Calculated properties

## orthorhombic SrCuNiZn<sub>2</sub> (Cmcm, #63), on the lattice of SrNiAuZn2
DFT (LDA) results
electronic DOS in a window of about ±0.2 eV centered on the Fermi energy: 0.497 states/eV per atom

## RuNiPt2 (Fm-3m)
DFT-r2SCAN results
electronic DOS in a window of about ±0.2 eV centered on the Fermi energy: 1.050 states/eV per atom
average Fermi velocity: 3.163 10⁵ m/s
spin polarisation near the Fermi level: -13.22 %
highest spin magnetic moment among all atomic sites: 1.827 Bohr magnetons

## tetragonal CaAg<sub>3</sub>Ge (P4mm, #99)
vdW-DF3-opt1 results
electronic DOS in a window of about ±0.2 eV centered on the Fermi energy: 0.464 states/eV per atom

## SrMg2La (P4/mmm)
BLYP results
electronic DOS in a window of about ±0.2 eV centered on the Fermi energy: 0.885 states/eV per atom
intraband plasma frequency ω<sub>p</sub> (isotropic average): 3.076 eV
intraband plasma frequency ω<sub>p</sub> (E ∥ ab): 3.389 eV
ħω_p,c: 2.325 eV
ρ<sub>0λ</sub> averaged over transport directions: 20.76 10⁻¹⁶ Ω m²
in-plane ρλ product: 17.45 10⁻¹⁶ Ω m²

## tetragonal Nb<sub>2</sub>Cu (I4/mcm, #140)
DFT-PBEsol results
electronic DOS in a window of about ±0.2 eV centered on the Fermi energy: 0.878 states/eV per atom
intraband plasma frequency ω<sub>p</sub> (isotropic average): 3.210 eV
intraband plasma frequency ω<sub>p</sub> (E ∥ ab): 3.201 eV
ħω_p,c: 3.227 eV
ρ<sub>0λ</sub> averaged over transport directions: 14.95 10⁻¹⁶ Ω m²
in-plane ρλ product: 15.54 10⁻¹⁶ Ω m²

## monoclinic V<sub>2</sub>MoTe<sub>6</sub> (C2/m, #12), -2.25% uniaxial strain along [010], other dimensions held
rVV10 results
electronic DOS in a window of about ±0.2 eV centered on the Fermi energy: 0.498 states/eV per atom
E(ε) − E(0): 4.611 meV per atom
uniaxial stress (tension positive): -2.420 GPa

## Ca2IrZn6 (P-3m1)
DFT-PBEsol results
remark: doubtful
electronic DOS in a window of about ±0.2 eV centered on the Fermi energy: 0.331 states/eV per atom

## orthorhombic TiNiAl<sub>2</sub> (Cmcm, #63)
HISS results
remark: doubtful: the average over energy may be far from the value at the Fermi level itself, and can even change the other way
electronic DOS in a window of about ±0.2 eV centered on the Fermi energy: 0.332 states/eV per atom

## tetragonal MoPtAl<sub>2</sub> (P4/mmm, #123), on the lattice of MoCuAl2
DFT-HSE06 results
electronic DOS in a window of about ±0.2 eV centered on the Fermi energy: 0.419 states/eV per atom
average Fermi velocity: 3.404 10⁵ m/s

## tetragonal TaB<sub>2</sub> (tantalum diboride) (I4<sub>1</sub>/amd, #141)
DFT-PBEsol results
electronic DOS in a window of about ±0.2 eV centered on the Fermi energy: 0.298 states/eV per atom
polycrystalline shear modulus in the Voigt-Reuss-Hill approximation: 217.4 GPa
VRH-averaged elastic modulus E: 532.2 GPa
elastic modulus C<sub>11</sub>: 555.7 GPa
elastic modulus C<sub>12</sub>: 206.7 GPa
elastic modulus C<sub>13</sub>: 179.3 GPa
measured: TaB2 (P6/mmm): shear modulus 228 GPa (powder), Young's modulus 551 GPa (powder)

## MgNi2B2 (I4/mmm)
DFT (LDA) results
electronic DOS in a window of about ±0.2 eV centered on the Fermi energy: 0.528 states/eV per atom

## Au2In3 (P-3m1), on the lattice of Ir2In3
DFT-HSE06 results
electronic DOS in a window of about ±0.2 eV centered on the Fermi energy: 0.273 states/eV per atom

## tetragonal Ca<sub>2</sub>AgY (P4mm, #99), on the lattice of Ca2MgY
mBEEF results
electronic DOS in a window of about ±0.2 eV centered on the Fermi energy: 1.046 states/eV per atom
average Fermi velocity: 2.892 10⁵ m/s

## tetragonal Ba<sub>2</sub>CuN<sub>2</sub> (I4/mmm, #139), on the lattice of Ca2CuN2
DFT-HSE06 results
electronic DOS in a window of about ±0.2 eV centered on the Fermi energy: 0.265 states/eV per atom

## Y2CuAl (P4/mmm)
DFT-r2SCAN results
electronic DOS in a window of about ±0.2 eV centered on the Fermi energy: 0.648 states/eV per atom
average Fermi velocity: 3.713 10⁵ m/s
intraband plasma frequency ω<sub>p</sub> (isotropic average): 3.826 eV
intraband plasma frequency ω<sub>p</sub> (E ∥ ab): 3.674 eV
ħω_p,c: 4.114 eV
ρ<sub>0λ</sub> averaged over transport directions: 15.98 10⁻¹⁶ Ω m²

## InAl2NAs2 (Cm), at 8 GPa
DFT-r2SCAN results
electronic DOS in a window of about ±0.2 eV centered on the Fermi energy: 0.047 states/eV per atom